Formula & Symmetry & Case & Theory & Remark & Result & measured \\
\hline
monazite-type O4SeSr & - & at the r2SCAN geometry & HSE06 with spin-orbit coupling & - & calculated lowest direct bandgap 5.99 eV & - \\
rhombohedral AsI3 & R-3, No. 148 & - & B3LYP & it relaxed far from the starting structure & calculated bandgap energy 3.7 eV & band gap 2.54 eV (single crystal, linear extrapolation to 0 K) \\
Pd3P2S8 & P-3m1 & - & HSEsol & - & a 6.988 Å; unit-cell edge length c 7.249 Å & a = 6.836, c = 7.239 Å (trigonal, single crystal) \\
YAl2 & Fd-3m & - & BEEF-vdW & - & ΔEf -0.5 eV atom⁻¹ & formation enthalpy -160 kJ/mol (give or take 0.026, at 298 K, by high-temperature Calvet calorimetry) \\
inverse spinel NiFe2O4 & Imma & - & HSEsol & the highest polar mode's & zone-center transverse-optic mode frequency ωTO 707 1/cm & - \\
hexagonal Sc3In & P63/mmc & - & GGA-PBE & - & volume per atom 23 Å³ per atom & volume 23.13 Å³/atom (diffraction) \\
γ′-Ni3Al & Pm-3m & - & AM05 & - & ΔEf -0.4 eV atom⁻¹ & formation enthalpy -153 kJ/mol, or -0.397 eV/atom (298 K, Knudsen effusion mass spectrometry) \\
triclinic Al3LiN4Sr & P-1, No. 2 & - & vdW-DF2 & - & volume per atom 12 Å³ per atom & - \\